ordered CoPSe₀.₇₅S₀.₂₅ (R3), +3% (112̄0) biaxial strain / TM / calculated smallest direct gap: 1.094 eV
CFN (Imm2) / LDA / calculated smallest direct gap: 6.076 eV
IBr₃ (P1̄) / HSE06+D3 / calculated smallest direct gap: 2.366 eV / hole mass (harmonic mean over directions): 2.051 m_e
InAl₆As₃Sb₄ (R3m), lattice fixed to that of InGa₆As₃Sb₄ / HSE06 / calculated smallest direct gap: 0.602 eV
Bi2Si3O9 (P63/m), at 8 GPa / DD-RSH-CAM / calculated smallest direct gap: 6.318 eV
ordered Sn₀.₈Ge₀.₂Te (I4), +1% (001) biaxial strain / HSE06 / calculated smallest direct gap: 0.799 eV
zirconium trisulphide (Cmcm), uniaxially strained by +1.5% along [001] / HSE06+D3 / calculated smallest direct gap: 1.970 eV / hole mass (harmonic mean over directions): 1.035 m_e / energy relative to the unstrained cell: 2.027 meV/atom / uniaxial stress, positive in tension: 2.068 GPa; vs observed: unstrained ZrS3 (P21/m): hole mass = 0.49 m_e (along a, nano-ARPES); unstrained ZrS3 (ZrSe3 type, P21/m): smallest direct gap = 2.57 eV (single crystal, E perpendicular to b, optical absorption)
tetragonal CaTiO3 (I4/mcm), +1.6% uniaxial strain along [100] / LDA / calculated smallest direct gap: 2.216 eV; vs observed: unstrained CaTiO3 (orthorhombic perovskite, Pnma): smallest direct gap = 3.5 eV (Gamma-Gamma, approximate)
C₂H₈ClNOGe (P1̄), pressurized to 1.5 GPa / r2SCAN / calculated smallest direct gap: 4.481 eV
C6H2F4 (P21/c), at 8 GPa / HSE06+D3(BJ) / calculated smallest direct gap: 5.195 eV
M'-type lutetium orthotantalate, -0.75% (010) biaxial strain / HSE06 / calculated smallest direct gap: 6.058 eV
PbTiAs₂O₈ (C2/m), +4.5% (010) biaxial strain / r2SCAN / calculated smallest direct gap: 2.927 eV
MgCdS2 (P4/mmm), at 6 GPa / HSE06 / calculated smallest direct gap: 2.737 eV
post-perovskite MgGeO3 (Cmcm), +2% biaxial strain in the (100) plane / optB86b-vdW / calculated smallest direct gap: 2.722 eV; vs observed: unstrained MgGeO3 (Pbca): optical gap = 5.68 eV (polycrystal, 295 K, diffuse reflectance)
Cs₂TiF₂Cl₄ (C2/m) / HSEsol / calculated smallest direct gap: 3.529 eV / median energy of the optical transitions: 10.83 eV
CsRbWO₄ (I4̄) / LDA / calculated smallest direct gap: 4.368 eV
CsCuC2 (P42/mmc) / r2SCAN / calculated smallest direct gap: 1.843 eV
FrLiHgSe₂ (I4̄m2) / r2SCAN0 / calculated smallest direct gap: 2.436 eV / median energy of the optical transitions: 6.891 eV
Pb₂CoNbO₆ (Fm3̄m) / LDA / calculated smallest direct gap: 0.495 eV
MgZnBiSbN4 (Pc), -1% biaxial strain in the (001) plane / PBEsol / calculated smallest direct gap: 1.449 eV
InO (P41212) / PBEsol / calculated smallest direct gap: 2.554 eV
HfSnO₄ (P3̄m1) / DSH / calculated smallest direct gap: 4.922 eV
AuPbSeF (P4/nmm), lattice fixed to that of AgPbSeF / PBEsol / calculated smallest direct gap: 0.867 eV
LuSbO₄ (I4₁/a) / BLYP / calculated smallest direct gap: 2.638 eV
SnPt₃S₃Se₅ (Pm), +2% biaxial strain in (001), no Poisson relaxation / HSE06+D3(BJ) / calculated smallest direct gap: 1.231 eV
ordered Hf₀.₅Zr₀.₅Se₁.₇₅Te₀.₂₅ (Cm), +2% axial strain along [001] at fixed cross-section / HSE06+D3(BJ) / calculated smallest direct gap: 0.428 eV
CO2 (Pnma), at 1 GPa / TPSSh / calculated smallest direct gap: 8.178 eV
Rb₂K₂AuBr₂Cl (P2/m), +3.6% biaxial strain in (001), no Poisson relaxation / revPBE0 / calculated smallest direct gap: 4.582 eV
digallium trisulfide (R3̄m), pressurized to 4.5 GPa / M08-SO / calculated smallest direct gap: 3.653 eV; vs observed: Ga2S3 (Cc) at ambient pressure: band gap = 3.2 eV
BClBrI (P2₁/m), +1% (010) biaxial strain / evGW0@r2SCAN / calculated smallest direct gap: 6.924 eV
ordered In₀.₅Ga₀.₅S₀.₂₅Se₀.₇₅ (Pm) / rev-vdW-DF2 / calculated smallest direct gap: 0.455 eV
Sr2Al2O5 (Immm) / HSE06 / calculated smallest direct gap: 3.800 eV